Computed values

## K4Hf5O12 in #164
HSE results
computed Eg (direct): 4.73 eV

## PbCuAsO4 in #13, temperature: 600, bands: hse06, carriers: electrons, doping: 19
AMSET without the carriers' screening of phonons (r²SCAN's bands fitted to HSE06's, with spin-orbit coupling) results
μn at 600 K from AMSET: 4 cm² V⁻¹ s⁻¹
AMSET electron mobility along the second-best axis at 600 K: 3 cm² V⁻¹ s⁻¹
relative contribution of polar optical phonons to electron scattering in the pure crystal at 600 K: 99 %
1/τ_POP (electrons, pure crystal, 600 K): 550.0 per ps
μe (n = 10¹⁹ cm⁻³, 600 K, AMSET): 3 cm² V⁻¹ s⁻¹
electrical conductivity σ calculated with AMSET for 10¹⁹ cm⁻³ electron doping at 600 K: 5 S/cm

## Co3Ni4 in I4/mmm
r²SCAN results
V/N: 10.6 Å^3/atom

## BeZnSn2As4 in I-42m
Boltzmann equation in the hybrid HSE06 results
coherence (tunnelling) conductivity normalised to total κL at 300 K (HSE06 + BTE): 0.39 %
κL anisotropy (max/min) at 300 K from the HSE06 phonon BTE: 1.24
lattice thermal conductivity along the least conductive direction at 300 K (BTE, HSE06): 18.19 W m⁻¹ K⁻¹
average phonon linewidth as a percentage of frequency at 300 K from a BTE calculation at the HSE06 level: 0.48 %
HSE06 lattice thermal conductivity κ_lat at 300 K, averaged over x, y and z: 21.0 W m⁻¹ K⁻¹

## Cu3AlSe4 in #121, temperature: 300, grain: 1
Boltzmann equation in r²SCAN results
remark: without scattering by electrons; metallic, and in good metals electrons carry most of the heat; the lattice part leaves out scattering by electrons, so may be too high
average lattice thermal conductivity at 300 K from the Boltzmann transport equation with r2SCAN: 10.69 W m⁻¹ K⁻¹
lowest directional κL at 300 K (r2SCAN, phonon BTE): 10.64 W m⁻¹ K⁻¹
κL,max/κL,min at 300 K (r2SCAN, BTE): 1.02
r2SCAN-BTE mean phonon thermal conductivity κph at 300 K with 1 nm grains: 0.494 W m⁻¹ K⁻¹

## Sr3CaO4 in Pm-3m
HSE results
net spin moment: 0.00 μB per atom

## MgHf3N4 in R-3m
r²SCAN results
density: 11.25 g/cm3
decomposition energy (negative if stable): 53 meV per atom
cohesive energy of the solid: 6.82 eV/atom
electronic density of states at the Fermi level N(EF): 0.20 per eV per atom

## CaPdZn in Pnma
r²SCAN results
density: 5.89 g/cm3
decomposition energy (negative if stable): -17 meV per atom
cohesive energy of the solid: 3.20 eV/atom
electronic density of states at the Fermi level N(EF): 0.35 per eV per atom

## NaTlNiF6 in #163
r²SCAN+U results
computed Eg (direct): 2.98 eV

## CaGaGeH in #156
HSE results
minimum direct CB1–CB2 splitting near the CBM (HSE06, up to 5 eV): 0.85 eV

## CdIn2GeN4 in #31, temperature: 300, bands: hse06, carriers: holes, doping: 19
strained cells' levels (r²SCAN, without spin-orbit coupling) results
deformation potential E_def of the valence band: 1.5 eV

## HoNi3Be2 in #191
r²SCAN, with independent particles results
extinction coefficient k of the film at 248 nm: 2.17
film refractive index at 248 nm: 1.35

## orthorhombic SBT in #36
r²SCAN results
V/N: 13.8 Å^3/atom
observed: volume 13.64 Å³/atom (diffraction)

## Heusler Ni2ZrIn in Fm-3m
r²SCAN results
E_form: -0.44 eV/atom

## barium manganese arsenide in #164, temperature: 300, mass of: Ba, mass: 40.1
Boltzmann equation in r²SCAN, with Ba's mass set to 40.1 results
mean fractional linewidth ⟨Γ/ω⟩ at T = 300 K from the phonon BTE (r2SCAN, one element assigned a different mass): 0.80 %
share of κ_lat due to interband phonon tunnelling at 300 K (r2SCAN, Boltzmann equation, mass substitution on one element): 0.99 %
four-phonon scattering fraction for heat-carrying modes at 300 K from the Boltzmann transport equation with r2SCAN and an altered atomic mass for one element: 7.2 %
phonon mean free path at 50% cumulative lattice thermal conductivity at 300 K (BTE, r2SCAN, one element's mass changed): 29.1 nm

## double perovskite Ba2InSbO6
r²SCAN results
bulk modulus B: 149 GPa

## YCuSb2 in P4/nmm, (102) surface
GGA-PBEsol results
WF: 4.09 eV

## Sc5SbSe4 in #71
r²SCAN results
r.m.s. velocity on the Fermi surface: 5.53 10⁵ m/s
Drude plasma frequency for E ∥ a: 4.57 eV
plasma frequency along the b axis: 5.16 eV
Drude plasma frequency for E ∥ c: 3.96 eV

## Sc2Co3Al in #166
r²SCAN results
V/N: 14.7 Å^3/atom

## NaAgGa6 in #123, (210) surface
r²SCAN results
specific surface energy: 0.74 J/m²

## bismuth arsenide in #160, (0001) surface
r²SCAN+D4 results
specific surface energy: 0.45 J/m²

## rutile ferrous fluoride in #136
Slack's formula on r²SCAN+U's elastic constants results
phonon thermal conductivity at T = 300 K (Slack model): 2.94 W m⁻¹ K⁻¹

## aluminium monosulfide in #194
perturbation theory (r²SCAN) results
AMSET input high-frequency relative permittivity: 5.3

## GaGeO3 in #162
evGW0 from r²SCAN results
lowest direct quasiparticle bandgap at the evGW₀ level: 5.01 eV